Simulation summary

Within LDA, ordered Mg$_{0.5}$Zn$_{0.5}$O (space group Cm, monoclinic) (under biaxial strain of +1.5% in the (001) plane) is found to have a volume of 11.7 Å³ per atom. Within r²SCAN, Na2MgCrF7 (space group Imma) is found to have a magnetic moment of 0.27 μB per atom. Within PBE, Cu4InAu3Sn4 (space group P4mm) (+1.6% biaxial strain in the (001) plane, other dimensions held) is found to have a calculated band gap of 0.00 eV. Within PBE, WO3 (space group Pm-3m) is found to have a volume of 14.1 Å³ per atom. Measurements on WO3 (P21/c) find a volume of 13.24 Å³/atom (diffraction).